Calculated properties

* Ni2CuSn (R3m, No. 160): GGA-PBEsol formation energy -0.1 eV/atom
* rock-salt ZnS (Fm-3m): GGA-PBEsol formation energy -0.5 eV/atom; vs experiment: ZnS (F-43m): formation enthalpy = -206.1 kJ/mol, or -1.068 eV/atom
* WMoCrN3 (R32, No. 155): SevenNet-l3i5 (machine-learned potential) lowest optical phonon at the zone centre (negative if imaginary) -97.55 cm⁻¹
* GeSiO4 (P-6m2, No. 187), at 8 GPa: GGA-PBE (remark: doubtful) hole mass (harmonic mean over directions) 1.858 m_e
* MgCuSSe (P3m1, No. 156): MACE-MPA-0 (machine-learned potential) (remark: without LO-TO splitting) highest zone-center phonon frequency 344 cm-1
* GaAlSb2 (R3m, No. 160): GW (G₀W₀@PBEsol) computed smallest direct gap 0.485 eV
* Sc3B5N8 (P3m1, No. 156): LDA density of states within about 0.4 eV of the Fermi level 0.277 states/eV per atom
* wurtzite CuCl (P63mc), -0.8% uniaxial strain along [1-100]: PET-OMAD-S+D3(BJ) (machine-learned potential) energy relative to the unstrained cell 0.050 meV/atom, uniaxial stress, positive in tension -0.107 GPa
* YScAlN3 (P3m1, No. 156): SevenNet-0+D3(BJ) (machine-learned potential) (remark: without LO-TO splitting) highest zone-center phonon frequency 696 cm-1
* WMoSe4 (P-6m2, No. 187): LDA computed smallest direct gap 1.289 eV; vs experiment: WMoSe4 (alloy, P63/mmc): smallest direct gap = 1.56 eV (optical absorption at room temperature)
* LiNiO6Cl (P312, No. 149), +2% biaxial strain in the (11-20) plane: GGA-PBE mean electron effective mass 2.82 m_e
* PtSiCSn (P3m1, No. 156), at 12 GPa: GGA-PBE volume 15 Å³/atom
* LiAsNF (R3m, No. 160): PBE+D3(BJ) density 3.926 g/cm³, mean distance to the nearest neighbour 1.890 Å, lattice constant a 2.990 Å, lattice constant c 18.83 Å, mean distance from the Li site to its 3 nearest neighbours 1.792 Å
* β-tin Ge (I4_1/amd, No. 141): GFN1-xTB (tight binding) lowest optical phonon at the zone centre (negative if imaginary) 67.68 cm⁻¹
* BaPbV2Se6 (P-6m2, No. 187), at 6 GPa: PET-OMat-S (machine-learned potential) volume 22 Å³/atom
* LaEuO3 (P3m1, No. 156): HSE largest spin moment on one atom 5.915 μB
* Ti3NiSi8 (Cmmm, No. 65): revPBE formation energy -0.2 eV/atom
* Rb2BaZnF6 (P4/mmm, No. 123): PET-MAD-S 1.6+D3(BJ) (machine-learned potential) (remark: without LO-TO splitting) highest zone-center phonon frequency 571 cm-1
* ZrHfO4 (Cmmm, No. 65), on the lattice of ZrGeO4: LDA computed band gap 3.9 eV
* ScInN2 (R-3m): HSE computed band gap 3.1 eV
* MnAu2 (I4/mmm), -1.5% biaxial strain in the (001) plane: AM05 volume 16 Å³/atom
* ZnSnO3 (C2/m, No. 12): MACE-MPA-0 (machine-learned potential) volume 13 Å³/atom
* Sn3TiS4Se4 (P3m1): PET-MAD-S 1.6+D3(BJ) (machine-learned potential) shear modulus (Hill average) 21.06 GPa, Young's modulus (Hill average) 53.26 GPa, elastic constant C11 119.1 GPa, elastic constant C12 37.54 GPa, elastic constant C13 13.40 GPa, elastic constant C33 36.71 GPa
* NaCl-type CaSe: GW (G₀W₀@PBE) computed smallest direct gap 4.519 eV; vs experiment: smallest direct gap = 4.9 eV (at an unstated temperature)
* Ga3Al2N5 (I-4m2): GGA-PBE (remark: without LO-TO splitting) highest zone-center phonon frequency 759 cm-1
* HfTaC2 (C2/m, No. 12), P4/mmm order: r²SCAN density 13.59 g/cm³, mean distance to the nearest neighbour 2.267 Å; vs experiment: Ta0.5Hf0.5C (alloy, rock salt, Fm-3m): density = 13.6 g/cm³ (X-ray diffraction)
* Ir3AgCu4Al8 (Cm, No. 8): PET-OMAD-S (machine-learned potential) shear modulus (Hill average) 37.63 GPa, Young's modulus (Hill average) 103.4 GPa
* InAlO3 (P6_3/mmc, No. 194): GGA-PBE mean electron effective mass 0.27 m_e
* HfNb (P2_1/m, No. 11): PET-OMat-S (machine-learned potential) volume 20 Å³/atom
* Fe5Co2MnNi2 (P4/mmm, No. 123): MACE-MPA-0 (machine-learned potential) volume 12 Å³/atom
* Mg2ZrSiO6 (R3): rigid-ion Morse (force field) shear modulus (Hill average) 74.04 GPa, Young's modulus (Hill average) 192.2 GPa, elastic constant C11 331.8 GPa, elastic constant C12 143.6 GPa, elastic constant C13 74.25 GPa, elastic constant C33 226.0 GPa
* GaBAs2 (P-4m2, No. 115), on the lattice of AlBAs2: HSE computed smallest direct gap 1.358 eV